Calculated properties

crystal, space group, case, method, remark, result, experimental value
MoNi4, "R-3m, #166", -, MACE-MPA-0 (machine-learned potential), -, polycrystalline shear modulus in the Voigt-Reuss-Hill approximation 76.29 GPa; E_VRH 204.7 GPa; elastic stiffness constant C11 330.0 GPa; elastic stiffness constant C12 181.5 GPa; elastic stiffness constant C13 134.6 GPa; elastic stiffness constant C33 378.2 GPa, "Ni0.8Mo0.2 (alloy, Fm-3m): Young's modulus 189 GPa (film, electrodeposited, 29 wt% Mo, about 6 nm grains, nanoindentation)"
SrCa2Se3, "P-3m1, #164", -, PBEsol, -, elastic stiffness constant C13 32.99 GPa; elastic stiffness constant C33 83.31 GPa; elastic stiffness constant C44 40.34 GPa; Voigt-Reuss-Hill Poisson ratio ν_VRH 0.232; polycrystalline longitudinal sound velocity 4.712 km/s; S-wave velocity of the polycrystalline material 2.784 km/s, -
ScPtBi, F-43m, -, PBEsol, -, polycrystalline longitudinal sound velocity 3.935 km/s; S-wave velocity of the polycrystalline material 2.043 km/s; elastic-constant Debye temperature T_D 241.7 K, -
TaNbAsP, "Pmm2, #25", (001) plane strained biaxially by -1%, SCAN, -, N(E) within ~0.2 eV of E_F 0.107 states/eV per atom, -
Zr2CdZn6, "P6/mmm, #191", -, PBEsol, -, volume 17 A^3/atom, -
rutile germanium dioxide, "P42/mnm, #136", "ε_[110] = +2%, uniaxial", r2SCAN, -, mean transverse strain ε_trans -0.190 %, -
TlCuSe, P4/nmm, -, MS2, doubtful: it includes the strain energy of another functional's geometry, formation energy from the elements -0.2 eV/atom, "formation enthalpy -0.2811 eV/atom (298 K, EMF of cells with a Cu+ solid electrolyte)"
In3Ga3S3TeSe2, "P31m, #157", -, HSE06+D3(BJ), -, theoretical energy gap 1.2 eV, -
anatase-type tin dioxide, -, -, LDA, -, volume 14 A^3/atom, SnO2 (P42/mnm): volume 11.91 Å³/atom (diffraction)
CdZn3Hg2S5Se, "Cm, #8", (001) plane strained biaxially by +1.2%, HSE06, -, "theoretical E_g (direct) 1.390 eV; energy difference ΔE with respect to the unstrained lattice 2.331 meV per atom; average in-plane normal stress (+ tensile, − compressive) 1.331 GPa", -
InGaTe2I2, P1, -, rVV10, -, ω_max(Γ) of the simulation cell 215.4 cm⁻¹; energy relative to the composition-weighted average of InTeI and GaTeI in their C2/m forms 8.950 meV per atom, -
Ba2PtO4, "Cmmm, #65", -, LDA, -, theoretical energy gap 0.3 eV, -